GeBi4Te7 [P-3m1, #164] was studied in rev-vdW-DF2, where its cell volume per atom equals 33.3 Å3/atom.
Within PBE+D3(BJ), ordered FeS0.25Te0.75 [P4mm, #99] is found to have a cell volume per atom of 19.4 Å3/atom.
Within PET-OMAD-S (machine-learned potential), Cd2Zn3S5 [R3m] (+2.4% biaxial strain in the (0001) plane) is found to have a cell volume per atom of 22.0 Å3/atom.
Within GFN1-xTB (tight binding), GaN [P-6m2, #187] is found to have a cell volume per atom of 11.7 Å3/atom. Measurements on GaN (P63mc) find a volume of 11.52 Å³/atom (diffraction).